Computed values

- NbTa₄HfC₆ [P3m1]: PET-MAD-S 1.6 (machine-learned potential) volume 11.3 Å³ per atom
- KNa3H2O2Cl2 [Pm]: DFT-LDA (remark: doubtful) hole effective mass (harmonic mean over directions) 2.829 m₀
- Cu₃Ir₄ [R3], at 20 GPa: HSE06 hybrid DFT average DOS within approximately ±0.2 eV of the Fermi level 0.615 states/eV per atom
- PdCoGe₄ [R3̄m]: GGA-PBEsol (remark: without LO-TO splitting) highest phonon wavenumber at q = 0 (without LO–TO splitting) 247 cm⁻¹
- Sc₂Rb₂F₄BrCl₃ [I4mm]: PET-MAD-S 1.6 (machine-learned potential) volume 23.8 Å³ per atom
- TiZrTe₄ [P2/m], -3% uniaxial strain along [001]: DFT-LDA (remark: doubtful) average DOS within approximately ±0.2 eV of the Fermi level 0.389 states/eV per atom
- PdBaO₃ [P6₃mc], -1.2% uniaxial strain along [11-20]: GGA-PBEsol computed minimum direct band gap 1.717 eV
- CaLuZn4 [F-43m]: r2SCAN meta-GGA computed band gap 0.00 eV
- Bi₂Fe [Pnnm]: BEEF-vdW formation energy per atom 0.30 eV atom⁻¹
- L12 TiAl3 [Pm-3m]: WC lowest Γ-point phonon frequency excluding acoustic modes (imaginary reported as negative) 259.7 cm⁻¹
- K₃NaBr₄ [Cmmm]: r2SCAN meta-GGA volume 33.7 Å³ per atom
- Ga5AlAs6 [C222]: GGA-PBEsol computed band gap 0.65 eV
- Ti3Al5 [Cmmm]: MS2 formation energy per atom -0.40 eV atom⁻¹
- Au₂Nb₃ [I4/mmm], +3% uniaxial strain along [100]: GGA-PBEsol lowest Γ-point phonon frequency excluding acoustic modes (imaginary reported as negative) 91.99 cm⁻¹
- Cu₂YLaS₄ [P3̄m1], +0.75% biaxial strain in the (11-20) plane: M11 computed minimum direct band gap 8.211 eV
- Ca₂SrBa₃S₆ [Cm]: optB86b-vdW (remark: doubtful: it includes the strain energy of another functional's geometry) formation energy per atom -2.30 eV atom⁻¹
- GaAgSr₂ [P4/mmm]: MACE-MPA-0 (machine-learned potential) (remark: without LO-TO splitting) highest phonon wavenumber at q = 0 (without LO–TO splitting) 111 cm⁻¹
- Ca2IrZn6 [P-3m1]: optB88-vdW formation energy per atom -0.35 eV atom⁻¹
- Be₂LiKP₂ [C2/m]: HSE06 hybrid DFT mass density 2.046 g/cc, average nearest-neighbour interatomic distance 2.425 Å, average nearest-neighbor distance around K (CN = 12) 3.375 Å
- CoRhFeSi [F4̄3m], +1% uniaxial strain along [001]: GGA-PBEsol lowest Γ-point phonon frequency excluding acoustic modes (imaginary reported as negative) 122.2 cm⁻¹
- AgCu4In [F-43m]: r2SCAN+SOC (remark: doubtful: it includes the strain energy of another functional's geometry) formation energy per atom 0.01 eV atom⁻¹
- Ta₂BiInO₈ [P1̄], +0.8% biaxial strain in the (001) plane: HSE06 hybrid DFT lowest Γ-point phonon frequency excluding acoustic modes (imaginary reported as negative) 46.98 cm⁻¹
- CoBiS [Pmn21], +2.25% biaxial strain in the (010) plane, other dimensions held: r2SCAN-L average DOS within approximately ±0.2 eV of the Fermi level 0.332 states/eV per atom, total energy per atom referenced to zero strain 11.78 meV atom⁻¹, average in-plane stress (tensile positive) 4.729 GPa
- Sc₃GeO [Pm3̄m]: GGA-PBEsol volume 15.8 Å³ per atom
- HfRb₂Cl₄Br₂ [I4/m]: rSCAN (remark: doubtful: it includes the strain energy of another functional's geometry) formation energy per atom -2.18 eV atom⁻¹
- Si₂SeO₃ [C2]: PET-MAD-S 1.6 (machine-learned potential) bulk modulus 31 GPa
- PTeS [C2/m]: PET-OMAD-S (machine-learned potential) volume 23.4 Å³ per atom
- 2H-WSe2 [P63/mmc], at 1.5 GPa: GFN1-xTB (tight binding) volume 18.4 Å³ per atom [measured: WSe2 (P63/mmc) at ambient pressure: volume = 20.26 Å³/atom (diffraction)]
- Ga₂Rh₃Y [P6/mmm]: PET-OMAD-S (machine-learned potential) (remark: without LO-TO splitting) highest phonon wavenumber at q = 0 (without LO–TO splitting) 304 cm⁻¹
- AlGa₂Ta [I4/mmm]: r2SCAN meta-GGA bulk resistivity × MFP, basal plane 72.69 10⁻¹⁶ Ω m², ρ × λ parallel to the c axis 27.73 10⁻¹⁶ Ω m²
- AlTiCo₂ [P4/mmm]: r2SCAN meta-GGA (remark: without LO-TO splitting) highest phonon wavenumber at q = 0 (without LO–TO splitting) 365 cm⁻¹
- PtCrZr₂ [Cmmm]: HSE06 hybrid DFT (remark: doubtful) volume 18.7 Å³ per atom